First-principles data

Compound & Space group & Case & Theory & Remark & V/N [Å^3/atom] & measured \\
\hline
MgCd$_3$S$_2$Se$_2$ & R3m & -2% biaxial strain in the (0001) plane & PET-OMat-S (machine-learned potential) & - & 21.1 & - \\
zircon-type ScVO$_4$ & - & - & HISS & - & 11.5 & volume = 11.72 Å³/atom (diffraction) \\
Ag$_2$CdSe$_4$ & I4$_1$/a & - & DFT-LDA & doubtful: the cell's symmetry or starting geometry may have kept it from a lower structure & 21.7 & - \\
chalcopyrite CdSnAs$_2$ & - & +1% uniaxial strain along [110] & hybrid DFT (HSE06) & - & 28.4 & - \\
Sn2PbSiO8 & Cmmm & - & DFT (PBEsol) & - & 11.4 & - \\
CsNO$_2$ & Cm & - & DFT (r2SCAN) & - & 24.0 & - \\
Mg$_3$CdS$_3$Se & Cm & - & r2SCAN+SOC & - & 24.2 & - \\
ZnCuP & P-62m & - & hybrid DFT (HSE06) & - & 14.2 & - \\
WMoIrCo & Pmmm & +2.4% biaxial strain in the (001) plane & optPBE-vdW & - & 14.7 & - \\
MgZn$_2$SeTe$_2$ & P3m1 & - & DFT (PBEsol) & - & 27.6 & - \\
ZrTiWSi6 & P2 & - & DFT (r2SCAN) & - & 14.5 & - \\
Rb$_2$VF$_4$ & I4/mmm & -1% biaxial strain in the (001) plane & MACE-MPA-0+D3(BJ) (machine-learned potential) & - & 17.6 & - \\
SrPt4In & F-43m & - & PET-OMat-S (machine-learned potential) & - & 19.4 & - \\
Tl$_2$Se & P$\bar{3}$m1 & - & optB86b-vdW & - & 32.1 & - \\
Ga4AlP2As3 & R3m & -1.5% biaxial strain in the (0001) plane & hybrid DFT (HSE06) & - & 21.4 & - \\
K2InBiBr6 & R3 & - & hybrid DFT (HSE06) & - & 40.0 & - \\
GeSi$_3$C$_4$ & P$\bar{4}$m2 & +1.5% uniaxial strain along [001] & GFN1-xTB (tight binding) & - & 11.6 & - \\
KLi2AsS4 & I-42m & - & DFT-LDA & - & 20.7 & - \\
BiSeBr & P2$_1$/m & - & vdW-DF3-opt2 & - & 31.6 & - \\
BaCaCdAs2 & Cmc21 & - & DFT (PBEsol) & - & 27.4 & - \\
AsP$_7$S$_{12}$ & P1 & - & rVV10 & - & 23.1 & - \\
TiVW & P3m1 & - & DFT (PBEsol) & - & 14.8 & - \\
TiSiC$_2$ & P6$_3$mc & - & PET-OMat-S (machine-learned potential) & - & 11.9 & - \\
Ag$_2$InGaTe$_4$ & I$\bar{4}$2m & - & DFT-LDA & - & 30.6 & - \\
AgCdAlSe3 & Cm & - & DFT (PBEsol) & - & 25.4 & - \\
GeC7 & P-43m & - & DFT (r2SCAN) & - & 7.1 & - \\
LiAuMoO4 & I-4 & - & DFT-LDA & doubtful: it relaxed to a cell whose proportions differ from the given one's by over 8% & 14.3 & - \\
PdPtSb & F-43m & - & mBEEF & - & 19.2 & - \\
LiGaSTe & I2$_1$2$_1$2$_1$ & - & r2SCAN+D3(BJ)-ATM & - & 24.0 & - \\
SrRu$_2$GeAs & I4mm & - & DFT (r2SCAN) & - & 19.2 & - \\
NaLiSeO$_4$ & I$\bar{4}$ & - & MS-B86bl & - & 15.9 & - \\
Al$_2$SSe$_2$ & Cc & - & DFT-LDA & - & 22.8 & - \\